Simulation summary

GeSi2 (Cm), +2% uniaxial deformation along [100] by Tersoff (force field) -> volume 21 Å³ per atom
Cs3TiF7 (P4/mbm) by HSE06 hybrid DFT -> calculated band gap 4.9 eV
SnSi5 (P3m1) by DFT-LDA (remark: without LO-TO splitting) -> highest zone-center phonon 495 cm⁻¹
AuCu3-type YTl3 (Pm-3m) by r2SCAN meta-GGA -> calculated band gap 0.0 eV; vs expt.: band gap = 0 eV (L1_2, a metal, no gap)
Ge2N2O (Cmc2_1), -1.5% axial strain along [001] at fixed cross-section by r2SCAN meta-GGA -> hole mass (harmonic mean over directions) 1.598 m_e, energy relative to the unstrained cell 2.644 meV/atom, uniaxial stress, positive in tension -3.670 GPa
Y2PdInSi4 (P4/mmm) by DFT (PBEsol) -> density of states within about 0.2 eV of the Fermi level 0.460 states/eV per atom
CaLaRu2O6 (Fm-3m) by SevenNet-l3i5 (machine-learned potential) -> lowest optical phonon at the zone centre (negative if imaginary) -270.6 cm⁻¹
6H-ZnS, initial space group P63mc, form 2 by PET-OMat-S (machine-learned potential) -> volume 20 Å³ per atom; vs expt.: ZnS (8-layer polytype, P63mc): volume = 19.71 Å³/atom (diffraction)
Ti6GaPb (Pm-3) by DFT (PBE) -> formation energy -0.2 eV per atom
h-BN (P63/mmc), +2% uniaxial strain along [1-100], other dimensions held by GFN1-xTB (tight binding) -> electron effective mass 0.72 electron masses
SrMgHfTiO6 (F-43m), at 4 gigapascals by SevenNet-0 (machine-learned potential) -> volume 13 Å³ per atom
2H-ZnSe, +3% biaxial (0001) strain at constant perpendicular cell length by DFT (PBE) (remark: without LO-TO splitting) -> highest zone-center phonon 191 cm⁻¹; vs expt.: unstrained ZnSe (zincblende, F-43m): highest zone-centre phonon = 207 cm⁻¹ (Raman scattering)
LiC (Immm) by DFT (PBE) -> lattice constant a 3.631 Å, lattice constant b 4.846 Å, lattice constant c 5.385 Å, density 1.328 g/cm³, mean distance to the nearest neighbour 1.732 Å, shortest distance from Li to its first shell of neighbours 2.206 Å; vs expt.: a = 3.656, b = 4.834, c = 5.442 Å (single crystal, powder X-ray diffraction, on the paper's own axes), density = 1.31 g/cm³ (orthorhombic, X-ray)
ferroelectric LiNbO3 (R3c), -1.2% uniaxial deformation along [0001] by DFT (PBE) -> hole mass (harmonic mean over directions) 1.991 m_e, energy relative to the unstrained cell 1.032 meV/atom, uniaxial stress, positive in tension -2.262 GPa
ZrSnTe4 (P2/m) by PBE+D3(BJ) -> formation energy -0.5 eV per atom
Cu2NbN2Br (P-6m2) by DFT-LDA -> volume 13 Å³ per atom
InGaAlP3 (P3m1), under +1.5% shear between [0001] and [11-20] by GW (G0W0@PBE) -> calculated band gap 1.6 eV
HfTaB2 (P4/mmm), on the lattice of HfTaC2 by MACE-MPA-0 (machine-learned potential) -> bulk modulus 358 GPa
MnCoPt3Ni3 (P-4m2) by DFT-LDA -> lattice constant a 3.621 Å, lattice constant c 7.366 Å, density 15.05 g/cm³, mean distance to the nearest neighbour 2.542 Å
beta-NaS, +1% axial strain along [0001] at fixed cross-section by GW (G0W0@PBE) -> calculated smallest direct gap 2.831 eV
CsCl-type LiMg by PET-OMAD-S (machine-learned potential) -> volume 20 Å³ per atom
Na4LiF5 (R-3m), +1% uniaxial deformation along [0001] by DFT (PBEsol) -> volume 12 Å³ per atom
SnSiO4 (F222) by HSE06 hybrid DFT -> calculated band gap 4.3 eV
Y2MnAsO7 (Imma) by PBE+U -> volume 12 Å³ per atom
Ag (Fm-3m) by GFN1-xTB (tight binding) -> volume 19 Å³ per atom; vs expt.: volume = 16.87 Å³/atom (diffraction)
NbWCrN3 (P3m1) by r2SCAN+rVV10 (remark: not the ground state; doubtful) -> density of states within about 0.2 eV of the Fermi level 0.629 states/eV per atom
MgZnO2 (P-3m1), +2.4% uniaxial strain along [11-20] by DFT (PBEsol) -> electron effective mass 0.29 electron masses
ScGa2PO7 (Cm), +0.75% uniaxial deformation along [010] by PET-OMat-S (machine-learned potential) -> volume 12 Å³ per atom
bixbyite In2O3 by r2SCAN meta-GGA -> calculated band gap 1.4 eV; vs expt.: band gap = 2.7 eV (300 K, indirect)
LiLaRu2O6 (P4/mmm), at 10 gigapascals by DFT (PBE) -> volume 11 Å³ per atom
Pb2SSe (P-1), P-1 order by PET-OMat-S (machine-learned potential) -> formation energy -0.6 eV per atom
CaTeO4 (Cmcm) by MACE-MPA-0 (machine-learned potential) (remark: without LO-TO splitting) -> highest zone-center phonon 790 cm⁻¹